Simulation summary

We ran DFT-PBEsol on half-Heusler VCoSb (tetrahedral magnetic structure) and found that its magnetization M is 0.00 μB per atom. In experiments on VCoSb (C1b, F-43m), the saturation moment per atom is 0.06 μB (annealed at 850 C, weak itinerant ferromagnet, static magnetization). We ran r2SCAN+rVV10 on RuPtPdCu in F-43m and found that its magnetization M is 0.76 μB per atom. When Gd3O in P6322 is calculated with optPBE-vdW, the magnetization M is 5.66 μB per atom. When CuFeBr2I2 in P1 (+2% biaxial strain in the (001) plane, other dimensions held) is calculated with DFT-r2SCAN, the magnetization M is 0.00 μB per atom. When Mn2CoGe in F-43m (external pressure of 16 GPa) is calculated with DFT-HSE06 (remark: doubtful: the run may have ended in a false, metastable or unconverged electronic or spin state), the magnetization M is 2.25 μB per atom. When Mn2CoGe (F-43m) at ambient pressure is measured, the saturation moment per atom is 0.7475 μB (polycrystal, 5 K, SQUID). We ran HISS on Ni7Si in P-6m2 (remark: doubtful: the cell isn't fully relaxed) and found that its magnetization M is 0.74 μB per atom. When Mn2SnPb3 in Fmm2 ((001) in-plane biaxial strain of +1.2%) is calculated with DFT-PBEsol, the magnetization M is 1.00 μB per atom. We ran DFT-r2SCAN on Ti3VO8 in C222 ((100) in-plane biaxial strain of -2.25%) and found that its magnetization M is 0.08 μB per atom. We ran DFT-r2SCAN on CoCu4 in P42/m and found that its magnetization M is 0.35 μB per atom. When PuO in R-3m is calculated with rVV10+U, the magnetization M is 0.00 μB per atom. When CoPtBr6 in C2/m (spins alternating (001) planes) is calculated with B1WC, the magnetization M is 0.00 μB per atom. We ran DFT-HSE06 on gamma′-Ni3Al in Pm-3m (-1.6% uniaxial strain along [111]) and found that its magnetization M is 0.30 μB per atom. In the lab, unstrained Ni3Al (Pm-3m) shows a net moment of 0.0563 μB/atom (at a low temperature).